Computed values

With revTPSS, we obtain for rock-salt BaS (space group Fm-3m) (-0.8% biaxial strain in the (110) plane) a volume of 33 Å³ per atom. When unstrained BaS (Fm-3m) is measured, the volume is 32.58 Å³/atom (diffraction).
With DFT-PBEsol, we obtain for tetragonal Mo-Ru-Rh-Al compound MoRuRhAl (space group P4mm) a volume of 14 Å³ per atom.
With DFT-r2SCAN, we obtain for fcc Ca a volume of 43 Å³ per atom. As measured, Ca (Fm-3m) has a volume of 43.34 Å³/atom (diffraction).
With DFT-r2SCAN, we obtain for fluorite-type AuIn2 (+0.8% biaxial strain in the (001) plane) a volume of 24 Å³ per atom. As measured, unstrained AuIn2 (Fm-3m) has a volume of 22.91 Å³/atom (diffraction).
With DFT-PBEsol, we obtain for cubic perovskite CsHgF3 a volume of 19 Å³ per atom. Experimentally, it has a volume of 19.09 Å³/atom (diffraction).
With DFT (LDA), we obtain for ZnTe (space group F-43m) a volume of 28 Å³ per atom. In experiments on it, the volume is 28.22 Å³/atom (diffraction).
With DFT-r2SCAN, we obtain for α-LiAlO2 a volume of 8 Å³ per atom. When LiAlO2 (P41212) is measured, the volume is 10.43 Å³/atom (345 K, diffraction).
With CHGNet 0.3.0 (machine-learned potential), we obtain for AlB2-type NbB2 (space group P6/mmm) a volume of 9 Å³ per atom.
Calculations on cubic MgCd3Te4 (magnesium cadmium telluride) (space group P-43m) with DFT-PBEsol yield a volume of 34 Å³ per atom.
With DFT-PBEsol, we obtain for SnAl2C2 (space group P-3m1) a volume of 14 Å³ per atom.
With DFT-PBE, we obtain for trigonal B1 In1 P2 (space group P3m1) a volume of 18 Å³ per atom.
Calculations on cubic Mg-Ni-Sn compound MgNi2Sn (space group Fm-3m) with SCAN yield a volume of 14 Å³ per atom. In experiments on it, the volume is 14.17 Å³/atom (diffraction).
With r2SCAN+rVV10, we obtain for B32 LiZn a volume of 14 Å³ per atom. Experiment gives it a volume of 15.14 Å³/atom (diffraction).
With rSCAN, we obtain for wurtzite CdSe (at 1 GPa) a volume of 28 Å³ per atom. Experimentally, CdSe (P63mc) at ambient pressure has a volume of 28.05 Å³/atom (diffraction).
Calculations on BGaAl2N4 (space group I-4) with PET-OMat-S (machine-learned potential) yield a volume of 10 Å³ per atom.
With rev-vdW-DF2, we obtain for FeAs2 (space group Pnnm) (at 5 GPa) a volume of 15 Å³ per atom. In experiments on FeAs2 (Pnnm) at ambient pressure, the volume is 15.19 Å³/atom (diffraction).
With DFT-PBE, we obtain for cubic Ti-Mo compound TiMo (space group Pm-3m) a volume of 16 Å³ per atom.
With PET-OMat-S (machine-learned potential), we obtain for tetragonal AlGa3P4 (aluminum gallium phosphide) (space group I-42m) a volume of 21 Å³ per atom.
Calculations on rhombohedral Mg-Lu compound MgLu (space group R-3m) with PET-OMAD-S (machine-learned potential) yield a volume of 25 Å³ per atom. Experiment gives MgLu (Pm-3m) a volume of 25.89 Å³/atom (diffraction).
With DFT-PBEsol, we obtain for rock-salt HfN (space group Fm-3m) a volume of 11 Å³ per atom. In the lab, it shows a volume of 11.53 Å³/atom (diffraction).
Calculations on bcc Na (at 4 GPa) with EAM (force field) yield a volume of 30 Å³ per atom. In the lab, Na (Im-3m) at ambient pressure shows a volume of 37.98 Å³/atom (78 K, diffraction).
Calculations on Mo (space group Im-3m) with DFT-PBE yield a volume of 16 Å³ per atom. In experiments on it, the volume is 15.58 Å³/atom (diffraction).
With DFT-r2SCAN, we obtain for tetragonal TiAlN2 (titanium aluminum nitride) (space group P4/mmm) a volume of 9 Å³ per atom.
With DFT (LDA), we obtain for 3R-CuAlO2 (at 4 GPa) a volume of 9 Å³ per atom. Experimentally, CuAlO2 (R-3m) at ambient pressure has a volume of 10.04 Å³/atom (diffraction).